Computed values

MnFePd6 in P4/mmm, +1.5% biaxial strain in the (001) plane, other dimensions held
functional: RPBE
density of states N(E) averaged over approximately E_F ± 0.2 eV: 0.715 states/eV per atom
spin polarization near the Fermi level: -22.24 %
highest spin moment of any atom: 4.074 Bohr magnetons

MnFePd3Ni3 in Pmm2, +0.8% uniaxial strain along [001]
functional: PBEsol
density of states N(E) averaged over approximately E_F ± 0.2 eV: 0.720 states/eV per atom
spin polarization near the Fermi level: -37.65 %
highest spin moment of any atom: 3.599 Bohr magnetons
strain energy: 0.353 meV/atom
longitudinal stress in uniaxial tension (+) or compression (−): 1.154 GPa

Al₃Ru₂Ti₃ in No. 25
functional: PBEsol
density of states N(E) averaged over approximately E_F ± 0.2 eV: 0.841 states/eV per atom
highest spin moment of any atom: 0.008 Bohr magnetons

delta-TiH₂ in No. 225
functional: LDA
density of states N(E) averaged over approximately E_F ± 0.2 eV: 0.557 states/eV per atom
average Fermi velocity: 1.949 10⁵ m/s

GeZn2PSb in P4mm, at 3 GPa
functional: PBE
density of states N(E) averaged over approximately E_F ± 0.2 eV: 0.337 states/eV per atom

Bi₂SbTe₂S in No. 164
functional: LDA
density of states N(E) averaged over approximately E_F ± 0.2 eV: 0.585 states/eV per atom

PbZnAgMg in No. 216
functional: LAK
density of states N(E) averaged over approximately E_F ± 0.2 eV: 0.436 states/eV per atom
average Fermi velocity: 11.01 10⁵ m/s

Cu2ReMoO6 in R-3
functional: rSCAN
density of states N(E) averaged over approximately E_F ± 0.2 eV: 0.548 states/eV per atom

RbSbRu2O6 in P4/mmm
functional: optB86b-vdW
density of states N(E) averaged over approximately E_F ± 0.2 eV: 0.463 states/eV per atom

MoHfC₂ in No. 166
functional: RPBE
density of states N(E) averaged over approximately E_F ± 0.2 eV: 0.313 states/eV per atom
average Fermi velocity: 5.141 10⁵ m/s

GeSn₂C₃ in No. 156
functional: r²SCAN
density of states N(E) averaged over approximately E_F ± 0.2 eV: 0.242 states/eV per atom

TiTaSe₄ in No. 187
functional: PBE+D3(BJ)
density of states N(E) averaged over approximately E_F ± 0.2 eV: 0.651 states/eV per atom
shear modulus (VRH average): 34.06 GPa
Young's modulus E in the Hill approximation: 83.40 GPa
c11: 151.3 GPa
c12: 47.87 GPa
c13: 12.03 GPa

Sr2TiNbO6 in P4/mmm, +0.8% biaxial strain in the (110) plane
functional: PBEsol
density of states N(E) averaged over approximately E_F ± 0.2 eV: 0.211 states/eV per atom
strain energy: 1.757 meV/atom
average in-plane stress (tensile positive): 3.112 GPa

NbScS₄ in No. 187
functional: optB88-vdW
density of states N(E) averaged over approximately E_F ± 0.2 eV: 0.633 states/eV per atom

NiSi in No. 194, wurtzite starting geometry
functional: PBEsol
density of states N(E) averaged over approximately E_F ± 0.2 eV: 0.480 states/eV per atom
average Fermi velocity: 7.107 10⁵ m/s
total energy with respect to the P213 structure: 462.2 meV/atom

gamma′-AlNi₃ in No. 221, under 4 GPa pressure
functional: r²SCAN
density of states N(E) averaged over approximately E_F ± 0.2 eV: 0.568 states/eV per atom
average Fermi velocity: 3.236 10⁵ m/s
spin polarization near the Fermi level: -62.29 %
highest spin moment of any atom: 0.323 Bohr magnetons
experiment: AlNi3 (cubic Cu3Au type (L1_2), Pm-3m) at ambient pressure: ordered moment 0.075 μB (for Ni, magnetisation)